Computed values

- Cu(HSeO3)2·2H2O in P21/c, monoclinic: r2SCAN+U+rVV10 ⟨q_Bader⟩(Cu) 1.29 e, ⟨q_Bader⟩(H) 0.64 e, ⟨q_Bader⟩(Se) 2.10 e, ⟨q_Bader⟩(O) -1.16 e
- CmAt2 in R3m, rhombohedral: r2SCAN+rVV10 local magnetic moment on Cm 7.27 Bohr magnetons
- Fe3(PO4)2(OH)3 in Pbcn, orthorhombic: r2SCAN+U volume per atom 9.9 Å^3/atom; vs observed: volume 9.81 Å³/atom (diffraction)
- CsAg3S2 in C2/m: r2SCAN CBM effective mass 0.30 mₑ
- Na2Mn2TiSe6 in C2/m, monoclinic: r2SCAN shifted to the HSE06 gap refractive index n (λ → ∞) 3.67, high-frequency dielectric constant ε∞ 13.5, real refractive index (589 nm) 2.86, long-wavelength Δn 1.554, birefringence at 589 nm 0.848, photon energy hν at the 1 per micron onset of direct absorption 0.78 eV
- half-Heusler MnRhSb: r2SCAN ⟨q_Bader⟩(Mn) 0.86 e, ⟨q_Bader⟩(Rh) -1.00 e, ⟨q_Bader⟩(Sb) 0.14 e
- C10H18N2O7 in Pc, monoclinic: r2SCAN+rVV10 per-atom electron population of the occupied N(2p) states 3.1, mean energy of the filled nitrogen 2p states measured from the valence band edge -6.74 eV
- V4GaC2Sb in P-6m2: r2SCAN G-modulus 74.9 GPa, Young's modulus (Y) 195 GPa, Poisson ratio 0.30, ρ_calc 6.84 g/cm3, incompressibility K 161 GPa, A^U 0.17